First-principles data

NiSc2Se5 (C2/m)
functional: r2SCAN+rVV10
atomic volume: 24 Å³ per atom

VCu3P2 (P21/m)
functional: r2SCAN+rVV10
atomic volume: 13 Å³ per atom

GdRuO3 (Pnma)
functional: HSE06
atomic volume: 12 Å³ per atom

SmMoRuSi2 (I-4m2, tetragonal)
functional: PBEsol
atomic volume: 17 Å³ per atom

tetragonal LiErO2
functional: HSE06
atomic volume: 12 Å³ per atom
measured: volume 12.53 Å³/atom (diffraction)

FeAlSb (P4/nmm, tetragonal)
functional: r2SCAN+rVV10
atomic volume: 18 Å³ per atom

Mg3InN3 (R-3m)
functional: r2SCAN
atomic volume: 13 Å³ per atom

Ba3Ti4O9 (C2, monoclinic)
functional: r2SCAN+U
atomic volume: 14 Å³ per atom

NbAl2C3 (P63/mmc)
functional: r2SCAN+rVV10
atomic volume: 11 Å³ per atom

ZnGa2TiO6 (C2, monoclinic)
functional: r2SCAN
atomic volume: 11 Å³ per atom

MnRuGa6 (Cmmm)
functional: r2SCAN
atomic volume: 17 Å³ per atom

Be2B2O5 (C2, monoclinic)
functional: r2SCAN
atomic volume: 7 Å³ per atom

Ni3InIO8 (R-3m, rhombohedral)
functional: r2SCAN+U
atomic volume: 14 Å³ per atom

TiGaSn (Fddd, orthorhombic)
functional: r2SCAN
atomic volume: 21 Å³ per atom

Ni2O3 (R-3c, rhombohedral)
functional: r2SCAN+U+rVV10
atomic volume: 9 Å³ per atom

Zr4TaB2 (C2/m, monoclinic)
functional: r2SCAN
atomic volume: 17 Å³ per atom

CuAt (F-43m, cubic)
functional: r2SCAN
atomic volume: 30 Å³ per atom

Cu2MnHfS4 (Cc, monoclinic)
functional: r2SCAN+rVV10
atomic volume: 18 Å³ per atom

Ge2MoO6 (Pbcn)
functional: r2SCAN
atomic volume: 10 Å³ per atom

Ni3Ga3Sn4 (Im-3m, cubic)
functional: r2SCAN
atomic volume: 18 Å³ per atom

Mg4SnB2 (Cm, monoclinic)
functional: r2SCAN
atomic volume: 17 Å³ per atom

Y2CoTi2N5 (Cm, monoclinic)
functional: r2SCAN
atomic volume: 11 Å³ per atom

Pt3Si (Cmcm)
functional: r2SCAN
atomic volume: 15 Å³ per atom

CoGaGeO5 (Cc, monoclinic)
functional: r2SCAN+U
atomic volume: 9 Å³ per atom